{"formula": "Pb", "case": "thin (0001)-oriented layer, thickness ~12 Å, Cd replacing the outermost Pb atoms", "xc": "PBEsol", "mean nearest-neighbour (NN) spacing [Å]": 3.342, "thickness between the outermost atoms [Å]": 8.162, "substituent–host NN distance in the slab [Å]": 3.342}
{"formula": "Ga3AlO6", "sg": "R3", "xc": "PW91", "computed band-gap energy [eV]": 2.89, "experiment": "Al0.5Ga1.5O3 (alloy, monoclinic beta, C2/m): band gap = 5.15 eV (film, XPS energy loss onset)"}
{"formula": "InS", "sg": "P63/mmc", "case": "Sn substituting for In, 1 in 16", "xc": "PBE+D3(BJ)", "remark": "doubtful: the moment doesn't fit the electron count, so bands are partly filled on this k-mesh", "total spin moment per cell [μB]": 0.717, "largest atomic spin magnetic moment [μB]": 0.086}
{"formula": "CN2Ti3", "sg": "I4/mmm", "xc": "PBEsol", "average DOS within approximately ±0.4 eV of the Fermi level [states/eV per atom]": 0.332}